Simulation summary

GaInSeTe (space group P4mm)
functional: GGA-PBEsol
lattice parameter a: 3.516 Å
lattice constant c: 7.475 Å
volumetric mass density: 7.029 g/cc
mean distance to the closest neighbouring atom: 3.023 Å

In8PAs7 (space group I-42m)
functional: GGA-PBEsol
lattice parameter a: 6.065 Å
lattice constant c: 24.22 Å
volumetric mass density: 5.495 g/cc
mean distance to the closest neighbouring atom: 2.611 Å
d_min(As–first shell): 2.630 Å
distance from arsenic to the furthest atom in its first coordination sphere: 2.639 Å

LiI (space group Fm-3m)
functional: GGA-PBE
lattice parameter a: 6.021 Å
volumetric mass density: 4.073 g/cc
mean distance to the closest neighbouring atom: 3.010 Å
d_min(I–first shell): 3.010 Å
distance from iodine to the furthest atom in its first coordination sphere: 3.010 Å
experiment: a = 6 Å (rock salt, X-ray diffraction), density 4.08 g/cm³ (theoretical density)

VPbO3 (space group P4mm), under biaxial strain of -0.8% in the (110) plane
functional: r²SCAN
lattice parameter a: 3.777 Å
lattice constant c: 4.730 Å
volumetric mass density: 7.535 g/cc
mean distance to the closest neighbouring atom: 1.936 Å
d_min(Pb–first shell): 2.403 Å
distance from lead to the furthest atom in its first coordination sphere: 2.403 Å
experiment: unstrained VPbO3 (tetragonal, P4mm): a = 3.8, c = 4.67 Å

In3P2As (space group Imm2)
functional: GGA-PBEsol
lattice parameter a: 4.207 Å
lattice parameter b: 12.62 Å
lattice constant c: 5.941 Å
volumetric mass density: 5.070 g/cc
mean distance to the closest neighbouring atom: 2.558 Å

3R-TaS2
functional: r²SCAN+D3(BJ)
lattice parameter a: 3.321 Å
lattice constant c: 18.30 Å
volumetric mass density: 6.984 g/cc
mean distance to the closest neighbouring atom: 2.466 Å
d_min(Ta–first shell): 2.466 Å
distance from tantalum to the furthest atom in its first coordination sphere: 2.468 Å
experiment: a = 3.32, c = 17.94 Å (3-layer polytype, powder X-ray diffraction); TaS2 (phase not stated): density 6.86 g/cm³

Nb2AsP (space group Imm2)
functional: GGA-PBE
lattice parameter a: 3.385 Å
lattice parameter b: 3.433 Å
lattice constant c: 11.60 Å
volumetric mass density: 7.186 g/cc
mean distance to the closest neighbouring atom: 2.567 Å
d_min(Nb–first shell): 2.540 Å

AgPtMo2 (space group Pmm2), +1% axial strain in the [001] direction
functional: GGA-PBE
lattice parameter a: 2.739 Å
lattice parameter b: 4.546 Å
lattice constant c: 5.105 Å
volumetric mass density: 12.92 g/cc
mean distance to the closest neighbouring atom: 2.739 Å
d_min(Pt–first shell): 2.739 Å

Zn2SSe (space group P-4m2)
functional: GGA-PBEsol
lattice parameter a: 3.888 Å
lattice constant c: 5.497 Å
volumetric mass density: 4.831 g/cc
mean distance to the closest neighbouring atom: 2.360 Å
d_min(Zn–first shell): 2.338 Å
distance from zinc to the furthest atom in its first coordination sphere: 2.425 Å

Nb2Co2MnO8 (space group C2/c)
functional: PBE+U
lattice parameter a: 19.58 Å
lattice parameter b: 6.048 Å
lattice constant c: 5.223 Å
angle β between the conventional lattice vectors a and c: 90.60 °

Al7Cu4NiSm (space group Imm2)
functional: GGA-PBE
lattice parameter a: 5.101 Å
lattice parameter b: 8.806 Å
lattice constant c: 8.687 Å

SnCuAg2 (space group Pmn21), pressurized to 10 GPa
functional: GGA-PBEsol
lattice parameter a: 4.511 Å
lattice parameter b: 4.866 Å
lattice constant c: 5.673 Å
volumetric mass density: 10.61 g/cc
mean distance to the closest neighbouring atom: 2.747 Å
d_min(Sn–first shell): 2.743 Å

V4LuP2 (space group P42/mnm)
functional: GGA-PBE
lattice parameter a: 7.864 Å
lattice constant c: 3.341 Å

Ni5Pt4Fe2Mn (space group Pmmm), -1% axial strain in the [100] direction
functional: GGA-PBEsol
lattice parameter a: 3.604 Å
lattice parameter b: 3.717 Å
lattice constant c: 11.11 Å
volumetric mass density: 13.84 g/cc
mean distance to the closest neighbouring atom: 2.543 Å
d_min(Mn–first shell): 2.574 Å

CoV2P (space group I-4)
functional: GGA-PBE
lattice parameter a: 9.065 Å
lattice constant c: 4.713 Å

SnCdO3 (space group R32), under biaxial strain of -1.5% in the (11-20) plane
functional: GGA-PBE
lattice parameter a: 5.587 Å
lattice constant c: 14.36 Å
volumetric mass density: 7.061 g/cc
mean distance to the closest neighbouring atom: 2.116 Å
d_min(Cd–first shell): 2.200 Å
distance from cadmium to the furthest atom in its first coordination sphere: 2.214 Å
experiment: unstrained SnCdO3 (perovskite type, Pnma): density 7.615 g/cm³ (X-ray cell volume)

heazlewoodite (Ni3S2)
functional: GGA-PBE
lattice parameter a: 5.725 Å
lattice constant c: 7.131 Å
volumetric mass density: 5.912 g/cc
mean distance to the closest neighbouring atom: 2.255 Å
d_min(Ni–first shell): 2.255 Å
distance from nickel to the furthest atom in its first coordination sphere: 2.537 Å
experiment: a = 5.746, c = 7.134 Å (heazelwoodite, rhombohedral), density 5.867 g/cm³ (rhombohedral, 300 K)

Ga3Mn5B (space group P63/mcm)
functional: GGA-PBE
lattice parameter a: 7.180 Å
lattice constant c: 5.009 Å

SnMn2CaO6 (space group Amm2)
functional: PBE+U
lattice parameter a: 3.901 Å
lattice parameter b: 8.041 Å
lattice constant c: 7.394 Å

TiPt2PdSi4 (space group Pm), -1.5% biaxial strain in the (001) plane
functional: r²SCAN
lattice parameter a: 5.471 Å
lattice parameter b: 3.470 Å
lattice constant c: 6.313 Å
volumetric mass density: 9.100 g/cc
mean distance to the closest neighbouring atom: 2.450 Å
d_min(Si–first shell): 2.410 Å

AlNbO4 (space group Cmmm)
functional: LDA
lattice parameter a: 6.340 Å
lattice parameter b: 6.448 Å
lattice constant c: 2.961 Å
volumetric mass density: 5.045 g/cc
mean distance to the closest neighbouring atom: 1.924 Å
d_min(Nb–first shell): 1.953 Å

AlLuO3 (space group R-3c)
functional: GGA-PBE
lattice parameter a: 5.254 Å
lattice constant c: 12.61 Å
volumetric mass density: 8.264 g/cc
mean distance to the closest neighbouring atom: 1.955 Å
minimum Al–neighbor distance d_min: 1.901 Å
experiment: AlLuO3 (perovskite, Pnma): density 8.34 g/cm³ (single crystal)

3R-MoS2 (space group R3m), at 1 GPa
functional: PBE+D3(BJ)
lattice parameter a: 3.144 Å
lattice constant c: 17.71 Å
volumetric mass density: 5.259 g/cc
mean distance to the closest neighbouring atom: 2.395 Å
d_min(S–first shell): 2.395 Å
distance from sulfur to the furthest atom in its first coordination sphere: 2.396 Å
experiment: MoS2 (3R, R3m) at ambient pressure: density 5.0098 g/cm³ (single crystal); MoS2 (molybdenite-3R, R3m) at ambient pressure: a = 3.16, c = 18.45 Å

BiSbSeTe2, 2D sheet, uniaxially strained in-plane by +3%, normal to a shortest lattice vector
functional: r²SCAN
lattice parameter a: 4.235 Å
lattice parameter b: 7.621 Å
mean distance to the closest neighbouring atom: 3.014 Å
thickness between the outermost atoms: 7.090 Å
d_min(Sb–first shell): 2.978 Å
distance from antimony to the furthest atom in its first coordination sphere: 3.109 Å

ZrMoCu6 (space group Pmm2)
functional: GGA-PBE
lattice parameter a: 4.319 Å
lattice parameter b: 5.759 Å
lattice constant c: 4.425 Å
volumetric mass density: 8.574 g/cc
mean distance to the closest neighbouring atom: 2.576 Å

CsRbSr2I6 (space group P4/mmm), at 2 GPa
functional: GGA-PBEsol
lattice parameter a: 6.114 Å
lattice constant c: 12.23 Å
volumetric mass density: 4.195 g/cc
mean distance to the closest neighbouring atom: 3.308 Å
d_min(Cs–first shell): 4.324 Å
distance from cesium to the furthest atom in its first coordination sphere: 4.343 Å

Mn3O4 (space group Fdd2), -0.8% axial strain in the [001] direction
functional: GGA-PBEsol
lattice parameter a: 8.163 Å
lattice parameter b: 9.323 Å
lattice constant c: 7.919 Å
volumetric mass density: 5.044 g/cc
mean distance to the closest neighbouring atom: 1.908 Å
d_min(Mn–first shell): 1.890 Å
experiment: unstrained Mn3O4 (hausmannite (alpha), I41/amd): density 4.84 g/cm³

PdGd (space group Cmcm), -1.5% axial strain in the [010] direction
functional: GGA-PBEsol
lattice parameter a: 3.743 Å
lattice parameter b: 10.36 Å
lattice constant c: 4.534 Å
volumetric mass density: 9.962 g/cc
mean distance to the closest neighbouring atom: 2.870 Å
d_min(Gd–first shell): 2.870 Å
experiment: PdGd (Cmcm): a = 3.736, b = 10.55, c = 4.548 Å (diffraction, on the paper's own axes)

In2SbAs (space group P-4m2)
functional: GGA-PBEsol
lattice parameter a: 4.444 Å
lattice constant c: 6.296 Å
volumetric mass density: 5.693 g/cc
mean distance to the closest neighbouring atom: 2.695 Å

GaAsP2Se6 (space group P21), +1% biaxial strain in the (100) plane
functional: GGA-PBEsol
lattice parameter a: 6.573 Å
lattice parameter b: 7.498 Å
lattice constant c: 9.793 Å
volumetric mass density: 4.684 g/cc
mean distance to the closest neighbouring atom: 2.293 Å
d_min(Se–first shell): 2.150 Å

CoPdTi2Si4 (space group Pm), pressurized to 3 GPa
functional: GGA-PBEsol
lattice parameter a: 4.688 Å
lattice parameter b: 3.689 Å
lattice constant c: 6.196 Å
volumetric mass density: 5.794 g/cc
mean distance to the closest neighbouring atom: 2.384 Å
⟨d⟩ from the Co site to its 7 NNs: 2.429 Å

CoPt2Ni2 (space group Imm2)
functional: GGA-PBEsol
lattice parameter a: 2.636 Å
lattice parameter b: 3.601 Å
lattice constant c: 13.16 Å
volumetric mass density: 15.07 g/cc
mean distance to the closest neighbouring atom: 2.451 Å